Computed values

When Na$_{2}$AuCoO$_{4}$ (Pm) is calculated with LMBJ, the largest single-site spin moment (m$_{max}$) is 1.968 μ_B. We ran HSE12 on MnN$_{2}$Se$_{2}$ (C2/m) (↑↑↓) and found that its largest single-site spin moment (m$_{max}$) is 3.707 μ_B. In experiments on CsMnBr3 (P63/mmc), the ordered moment is 3.3 μB (for Mn, neutron diffraction). We ran GAM on CsMnBr3 (Pm-3m) and found that its largest single-site spin moment (m$_{max}$) is 4.489 μ_B. When La3CoAlS7 (P63) (spins ferromagnetic) is calculated with r2SCAN, the largest single-site spin moment (m$_{max}$) is 2.452 μ_B. When C6H15Cl3CuN2O (Pna21) is calculated with rVV10, the largest single-site spin moment (m$_{max}$) is 0.562 μ_B. We ran HSE06 on Y$_{2}$Mo$_{2}$O$_{7}$ (Fd$\bar{3}$m) (-1% equibiaxial strain in (001)) and found that its largest single-site spin moment (m$_{max}$) is 1.796 μ_B. When BaCrS$_{2}$ (P4/nmm) (↑↓↑↓ spin order) is calculated with mBEEF, the largest single-site spin moment (m$_{max}$) is 3.608 μ_B and the E − E(FM start) is 9.138 meV per Cr atom. Experimentally, unstrained Mn2N (orthorhombic, Pbcn) has an ordered moment of 1.6 μB (for Mn, 120 K). We ran HSE06 on Mn2N (Pnnm) (-1% biaxial strain in the (001) plane) and found that its largest single-site spin moment (m$_{max}$) is 3.197 μ_B. We ran HSE06+D3(BJ) on Hf2VSSe5 (P3m1) and found that its largest single-site spin moment (m$_{max}$) is 1.368 μ_B. When U$_{3}$O$_{8}$ (P$\bar{3}$1m) is calculated with HSE12s, the largest single-site spin moment (m$_{max}$) is 0.899 μ_B. When PuCl$_{3}$ (P6$_{3}$/mmc) is calculated with LDA, the largest single-site spin moment (m$_{max}$) is 4.735 μ_B. When PbMoF$_{6}$ (P312) (-3% [0001] uniaxial strain) is calculated with r2SCAN, the largest single-site spin moment (m$_{max}$) is 1.712 μ_B, the E$_{strain}$ is 0.936 meV per atom and the uniaxial normal stress (compression negative) is -0.712 GPa. When orthorhombic BaVS$_{3}$ is calculated with HSE03, the largest single-site spin moment (m$_{max}$) is 1.165 μ_B. We ran r2SCAN on NiRhF$_{6}$ (R$\bar{3}$) (using the GeRhF$_{6}$ cell parameters) and found that its largest single-site spin moment (m$_{max}$) is 1.825 μ_B. We ran rMS-RPBEl on MoMnBr5 (C2/c) and found that its largest single-site spin moment (m$_{max}$) is 4.416 μ_B. We ran sX-LDA on Zr$_{2}$VSSe$_{5}$ (P3m1) and found that its largest single-site spin moment (m$_{max}$) is 2.165 μ_B.